## WB₃P₅ in P6₃mc, no. 186, no spin
r2SCAN results
modulus of rigidity (G): 143 GPa
elastic modulus (E): 332 GPa

## DyMg7 in R-3m
PBE results
modulus of rigidity (G): 12 GPa
elastic modulus (E): 33 GPa

## K₂Te₇ in P1̄, no. 2, no spin
r2SCAN+rVV10 results
modulus of rigidity (G): 8.1 GPa
elastic modulus (E): 20.9 GPa

## Nb₂CoB₂H in P4/mbm, no. 127
r2SCAN results
modulus of rigidity (G): 164 GPa
elastic modulus (E): 407 GPa

## TlPdF₆ in P4₂/m, no. 84
r2SCAN results
modulus of rigidity (G): 29 GPa
elastic modulus (E): 78 GPa

## La₈Se₇ in Fm3̄m, no. 225
r2SCAN results
modulus of rigidity (G): 31 GPa
elastic modulus (E): 81 GPa

## HgAu2SiTe4 in I222
r2SCAN+rVV10 results
modulus of rigidity (G): 13.9 GPa
elastic modulus (E): 34.7 GPa

## Sc2Cu2Be15 in C2/m
PBE results
modulus of rigidity (G): 102 GPa
elastic modulus (E): 237 GPa

## delafossite PdCrO₂
r2SCAN results
modulus of rigidity (G): 72 GPa
elastic modulus (E): 191 GPa

## YOs in Pm3̄m, no. 221
r2SCAN results
modulus of rigidity (G): 54 GPa
elastic modulus (E): 144 GPa

## GdHf₃H₈ in Pm3̄m, no. 221
r2SCAN results
modulus of rigidity (G): 20 GPa
elastic modulus (E): 56 GPa

## rock-salt barium monotelluride
r2SCAN+rVV10 results
modulus of rigidity (G): 19 GPa
elastic modulus (E): 47 GPa

## LiCdAlF₆ in R3̄, no. 148
r2SCAN+rVV10 results
modulus of rigidity (G): 12 GPa
elastic modulus (E): 30 GPa

## GdLu₂AlC in P4/mmm, no. 123
r2SCAN results
modulus of rigidity (G): 73.1 GPa

## wurtzite indium monophosphide
r2SCAN+rVV10 results
modulus of rigidity (G): 33 GPa
elastic modulus (E): 86 GPa
expt.: InP (F-43m): shear modulus 34.3 GPa (isotropic average of measured elastic constants), Young's modulus 89 GPa

## TaCoGe in P4/nmm, no. 129
r2SCAN results
modulus of rigidity (G): 100 GPa
elastic modulus (E): 260 GPa

## TcN (technetium mononitride) in R3m, no. 160
r2SCAN results
modulus of rigidity (G): 78 GPa
elastic modulus (E): 213 GPa

## TiVB₄ in I4̄m2, no. 119
r2SCAN results
modulus of rigidity (G): 259.9 GPa
elastic modulus (E): 597 GPa

## NiPdHg4 in P4/mmm
r2SCAN results
modulus of rigidity (G): 27 GPa
elastic modulus (E): 74 GPa

## CsMoO2N in Pbcm
r2SCAN results
modulus of rigidity (G): 12 GPa
elastic modulus (E): 30 GPa

## YCd₂ in I4/mmm, no. 139
r2SCAN results
modulus of rigidity (G): 25 GPa
elastic modulus (E): 65 GPa

## BaAg₅ in P6/mmm, no. 191
r2SCAN+rVV10 results
modulus of rigidity (G): 18 GPa
elastic modulus (E): 50 GPa

## EuCuP in P6₃/mmc, no. 194
r2SCAN results
modulus of rigidity (G): 57 GPa
elastic modulus (E): 137 GPa

## BaCdSb2 in I4/mmm, no spin
r2SCAN results
modulus of rigidity (G): 25 GPa
elastic modulus (E): 62 GPa